First-principles data

NaLiTaNbO6 (space group R3) by PBEsol => volume per atom 12.0 Å³ per atom
rhombohedral GeSe (space group R3m) by rev-vdW-DF2 => volume per atom 23.1 Å³ per atom; vs experiment: GeSe (Pnma): volume = 22.91 Å³/atom (diffraction)
Ba3CdInSb4 (barium cadmium indium antimonide) (space group No. 8) by RPBE => volume per atom 37.6 Å³ per atom
Sc3AlN4 (space group C2/m) by r2SCAN => volume per atom 10.6 Å³ per atom
AgAuSSe (space group R3m) by LDA => volume per atom 22.6 Å³ per atom
AlGa3O6 (space group R3) by MACE-MPA-0 (machine-learned potential) => volume per atom 9.6 Å³ per atom
MgScInC2 (magnesium scandium indium carbide) (space group No. 115) by PBEsol => volume per atom 15.9 Å³ per atom
ordered Ta0.6Nb0.4C (space group No. 71) by PET-OMat-S (machine-learned potential) => volume per atom 11.3 Å³ per atom
CsCl-type FeV by PBEsol => volume per atom 11.4 Å³ per atom; vs experiment: volume = 12.32 Å³/atom (diffraction)
ordered AlAs0.2Sb0.2P0.6 (space group No. 6) by PET-OMAD-S (machine-learned potential) => volume per atom 22.4 Å³ per atom
SnGeSi4O12 (space group No. 5) by rigid-ion Morse (force field) => volume per atom 11.6 Å³ per atom
Sn3Si2CGe4 (space group No. 44) by PET-OMAD-S (machine-learned potential) => volume per atom 22.2 Å³ per atom
In2Al4As5P (space group No. 8) by PET-OMat-S (machine-learned potential) => volume per atom 24.8 Å³ per atom
CuNi5O8 (copper nickel oxide) (space group No. 216) by SevenNet-0 (machine-learned potential) => volume per atom 10.2 Å³ per atom
LiAgTa2O6 (lithium silver tantalum oxide) (space group No. 155) by PBEsol => volume per atom 11.4 Å³ per atom
CuInS2 (copper indium sulfide) (space group No. 194) by CHGNet 0.3.0+D3(BJ) (machine-learned potential) (remark: doubtful: it relaxed to a cell whose proportions differ from the given one's by over 8%) => volume per atom 21.6 Å³ per atom; vs experiment: CuInS2 (I-42d): volume = 21.20 Å³/atom (diffraction)
Ti-In-Ga-Sn compound Ti12In2GaSn (space group No. 187) by PET-MAD-S 1.6 (machine-learned potential) => volume per atom 17.5 Å³ per atom
ordered BiSI0.25Cl0.75 (space group No. 6) by SevenNet-0+D3(BJ) (machine-learned potential) => volume per atom 26.4 Å³ per atom
defect chalcopyrite Ga2CdSe4 (space group No. 82) by PET-OMAD-S (machine-learned potential) => volume per atom 25.3 Å³ per atom; vs experiment: volume = 25.28 Å³/atom (diffraction)
RuTeSe (space group No. 198) by PET-OMat-S (machine-learned potential) => volume per atom 20.2 Å³ per atom
Ti2SO (space group No. 44) by SevenNet-0 (machine-learned potential) => volume per atom 12.8 Å³ per atom
RbScO2 (rubidium scandium oxide) (space group No. 194) by PBE => volume per atom 15.0 Å³ per atom; vs experiment: volume = 14.63 Å³/atom (diffraction)
Li-Pd-Sn compound LiPd2Sn (space group No. 225) by PBEsol => volume per atom 15.3 Å³ per atom; vs experiment: volume = 15.36 Å³/atom (diffraction)
Ga4CO4 (space group No. 36) by MACE-MPA-0 (machine-learned potential) => volume per atom 14.1 Å³ per atom